Computed values

Ge2ZrTiO6 in R3m, rhombohedral, lithium at the germanium position (site 2 of 2), 1 in every 6 substituted | PBEsol | calculated largest spacing between adjacent energy levels near the Fermi level 2.289 eV | calculated gap between the highest occupied and lowest unoccupied levels 0.000 eV
hexagonal YGaO3 in P63cm, Be substituting for Ga, 1 in 6 | DD-RSH-CAM (remark: doubtful) | calculated largest spacing between adjacent energy levels near the Fermi level 4.251 eV
GaIn4PAs4 in Cm, monoclinic, antimony at the arsenic position (site 4 of 4), 8.33% Sb-doped | HSE06 | calculated largest spacing between adjacent energy levels near the Fermi level 0.579 eV | calculated gap between the highest occupied and lowest unoccupied levels 0.579 eV
Sn3S4Se2, nanosheet | PBEsol+D3 | calculated largest spacing between adjacent energy levels near the Fermi level 1.001 eV | calculated gap between the highest occupied and lowest unoccupied levels 1.001 eV
o-silicon diphosphide in Pnma, orthorhombic | LDA | calculated largest spacing between adjacent energy levels near the Fermi level 1.104 eV | calculated gap between the highest occupied and lowest unoccupied levels 1.104 eV [lab value: optical gap 2.06 eV (5.5 K, A-exciton photoluminescence)]
HgCd7Se8 in P3m1, trigonal | HSE06 | calculated largest spacing between adjacent energy levels near the Fermi level 1.119 eV | calculated gap between the highest occupied and lowest unoccupied levels 1.119 eV
In2B5N7 in Cm | HSE06 | calculated largest spacing between adjacent energy levels near the Fermi level 1.683 eV | calculated gap between the highest occupied and lowest unoccupied levels 1.683 eV
AlIn5P4As2 in P-4m2, tetragonal, gallium at the indium position (next to 4 As), 1 in every 20 substituted | HSE06 | calculated largest spacing between adjacent energy levels near the Fermi level 1.267 eV | calculated gap between the highest occupied and lowest unoccupied levels 1.267 eV
In3Sc2YN6 in P4mm, tetragonal, neutral scandium vacancy defect (site 1 of 2), supercell of 48 atoms | HSE06 | calculated largest spacing between adjacent energy levels near the Fermi level 0.696 eV | calculated gap between the highest occupied and lowest unoccupied levels 0.000 eV | M_tot per cell 3 μ_B | maximum site-projected spin moment 0.682 μ_B
Sn4TiS9Se in P1, triclinic, neutral antisite tin on the sulfur sublattice (site 9 of 9), supercell of 30 atoms | HSE06+D3(BJ) | calculated largest spacing between adjacent energy levels near the Fermi level 0.612 eV | calculated gap between the highest occupied and lowest unoccupied levels 0.429 eV
GaAl6N7 in Imm2 | DD-RSH-CAM | calculated largest spacing between adjacent energy levels near the Fermi level 5.494 eV | calculated gap between the highest occupied and lowest unoccupied levels 5.494 eV
InMg2SbN4 in Pmn2_1, orthorhombic, bismuth at the magnesium position, 1 in every 8 substituted | r²SCAN | calculated largest spacing between adjacent energy levels near the Fermi level 0.825 eV | calculated gap between the highest occupied and lowest unoccupied levels 0.000 eV
AgBa8As5 in I-4, tetragonal, germanium at the arsenic position (site 1 of 2), 10% Ge-doped | B1WC (remark: doubtful) | calculated largest spacing between adjacent energy levels near the Fermi level 0.866 eV | calculated gap between the highest occupied and lowest unoccupied levels 0.866 eV
Al2Ga3P2As3 in Cm, monoclinic, silicon at the phosphorus position (site 1 of 2), 1 in every 6 substituted | HSE06 | calculated largest spacing between adjacent energy levels near the Fermi level 1.859 eV | calculated gap between the highest occupied and lowest unoccupied levels 0.000 eV
HgCdMg2Se4 in I-42m, tetragonal, antimony at the magnesium position, 12.5% Sb-doped | HSE06 | calculated largest spacing between adjacent energy levels near the Fermi level 0.889 eV | calculated gap between the highest occupied and lowest unoccupied levels 0.000 eV
YBa3Sb3 in C2/c, monoclinic, neutral antimony vacancy defect (next to 2 Y), supercell of 28 atoms | PBEsol | calculated largest spacing between adjacent energy levels near the Fermi level 0.231 eV | calculated gap between the highest occupied and lowest unoccupied levels 0.000 eV